Within r²SCAN, Mo3ReSi8 (space group Pm) is found to have a volume of 14.0 Å3/atom. HfZr2CTe (space group Pnma) was studied in r²SCAN (remark: with most of the surface rearranged), where its elongation of the equilibrium crystal shape equals 1.13, its equilibrium morphology flatness equals 1.07, its relative area of the most exposed facet family in the Wulff construction equals 19 %, its weighted surface energy of the Wulff shape equals 1.47 J/m2, its nanoparticle formation energy (size 5 nm) equals -0.504 eV atom⁻¹ and its sphericity of the Wulff shape equals 0.96. Ni2PtCu2Al5 (space group P3m1) was studied in r²SCAN, where its bulk modulus B equals 143 GPa. Within r²SCAN, Pt3Ti2Ta2O12 (space group Pn-3) is found to have a density ρ of 9.48 g/cm^3, a signed distance to the hull of all other phases (positive above) of 178 meV/atom and a cohesive energy Ec of 6.19 eV atom⁻¹. the Sr2Cu2Ga (121) surface (space group Immm) was studied in r²SCAN, where its workfunction equals 2.83 eV. BaMgSe2 (space group Pnma) was studied in r²SCAN+rVV10, where its density ρ equals 4.52 g/cm^3, its signed distance to the hull of all other phases (positive above) equals 20 meV/atom and its cohesive energy Ec equals 4.28 eV atom⁻¹. Within r²SCAN, ThGe (space group P63/mmc) is found to have a formation energy from the elements of -0.85 eV atom⁻¹. Within r²SCAN, Ni3Pd2Ag (space group P-1) is found to have a density ρ of 10.35 g/cm^3, a signed distance to the hull of all other phases (positive above) of 71 meV/atom, a cohesive energy Ec of 4.13 eV atom⁻¹ and a DOS at EF of 0.69 per eV per atom. Within r²SCAN, Zr15C13O4 (space group P-3m1) is found to have a magnetic moment of 0.00 Bohr magnetons per atom. USiSe (space group I4/mmm) was studied in r²SCAN, where its calculated electronic band gap equals 0.00 eV. CaPt3P (space group P4/nmm) was studied in GGA-PBEsol, where its magnetic moment equals 0.00 Bohr magnetons per atom. the orthorhombic barium orthosilicate (001) surface was studied in G0W0@r²SCAN, with the vacuum from r²SCAN, where its IP (G0W0, most stable surface) equals 5.85 eV and its EA (G0W0, most stable surface) equals -1.63 eV. Sc3Rh2Au2 (space group I4/mmm) was studied in r²SCAN, where its magnetic moment equals 0.00 Bohr magnetons per atom. InAlSe2 (space group C2/c) was studied in r²SCAN+rVV10, where its density ρ equals 4.75 g/cm^3, its signed distance to the hull of all other phases (positive above) equals 42 meV/atom and its cohesive energy Ec equals 3.74 eV atom⁻¹. Within r²SCAN, β-hafnium is found to have a calculated electronic band gap of 0.00 eV. When Hf (P63/mmc) is measured, the band gap is 0 eV (a metal, no gap). KCa7GaSn6Te7O42 (space group P1) was studied in r²SCAN+rVV10, where its formation energy from the elements equals -1.99 eV atom⁻¹. Within r²SCAN+U, vanadium monoxide (space group Cmcm) is found to have a density ρ of 5.55 g/cm^3 and a signed distance to the hull of all other phases (positive above) of 19 meV/atom. In experiments on VO (rock-salt, Fm-3m), the density is 5.758 g/cm³ (287 K). Within r²SCAN, CuNiSc4S8 (space group F-43m) is found to have a formation energy from the elements of -1.61 eV atom⁻¹. SrMg3Rh2 (space group P6/mmm) was studied in r²SCAN, where its bulk modulus B equals 66 GPa. LuTe3 (space group P21/c) was studied in r²SCAN+rVV10, where its density ρ equals 6.92 g/cm^3, its signed distance to the hull of all other phases (positive above) equals 109 meV/atom, its cohesive energy Ec equals 3.88 eV atom⁻¹ and its DOS at EF equals 0.14 per eV per atom. copper aluminum sulfide (space group Pmc21) was studied in r²SCAN+rVV10, where its density ρ equals 3.53 g/cm^3, its signed distance to the hull of all other phases (positive above) equals 13 meV/atom and its cohesive energy Ec equals 4.46 eV atom⁻¹. Experimentally, CuAlS2 (chalcopyrite, I-42d) has a density of 3.47 g/cm³. Within r²SCAN, BaCr4S7 (space group P21/c) is found to have a magnetic moment of 0.00 Bohr magnetons per atom. the Zn4Te3Se (110) surface (space group P-43m) was studied in band alignment in G0W0 (on r²SCAN's bands), where its IP (G0W0, most stable surface) equals 6.35 eV and its depth of the G0W0 quasiparticle conduction band edge below the vacuum level equals 3.97 eV. Within r²SCAN, against HSE06's band edges, a hydrogen interstitial (H_{i}) in CaGe2O5 (space group P-1) is found to have a donor level below the CBM of 0.45 eV, an acceptor energy level EA measured from the top of the valence band of 4.17 eV, a depth of the deepest CTL from the closest band edge of 0.45 eV and a formation energy of H_i⁺ at the VBM relative to H2 gas of -2.04 eV. Within r²SCAN, NbO(AsO4) (space group Cc) is found to have a volume of 13.7 Å3/atom. lanthanum sesquiselenide (space group Pnma) was studied in the study of doping limits (r²SCAN, against HSE06's band edges), where its E_pin(p-type) − E_VBM equals -0.03 eV and its n-type doping limit (E_CBM − EF) equals -1.27 eV. Within r²SCAN, Zr3TiC4 (space group R-3m) is found to have a density ρ of 6.21 g/cm^3, a signed distance to the hull of all other phases (positive above) of 47 meV/atom, a cohesive energy Ec of 7.48 eV atom⁻¹ and a DOS at EF of 0.14 per eV per atom. SbIF2 (space group Pmn21) was studied in HSE, where its calculated Eg^dir equals 2.81 eV and its calculated SOC-corrected band gap equals 2.65 eV. Within the study of adsorption in BEEF-vdW (on RPBE's structures), the Ni6Rh3Sb7Te5 (0001) surface (space group P31m) (slab: large) is found to have a standard deviation of the carbon adsorption energy over the BEEF-vdW ensemble of 0.25 eV, a BEEF-vdW ensemble spread in ΔE_ads(CH3) of 0.19 eV and a standard deviation of E_ads(C) − E_ads(CH3) over the BEEF-vdW ensemble of 0.38 eV. Al2Ti3Se8Br2 (space group R-3m) was studied in r²SCAN+rVV10, where its shear modulus of elasticity equals 12 GPa and its modulus of elasticity equals 32 GPa. Within r²SCAN, CuTaF6 (space group R-3) is found to have a density ρ of 5.32 g/cm^3, a signed distance to the hull of all other phases (positive above) of 54 meV/atom and a cohesive energy Ec of 5.02 eV atom⁻¹. SrCu2Te2 (space group Pnma) was studied in r²SCAN, where its magnetic moment equals 0.00 Bohr magnetons per atom.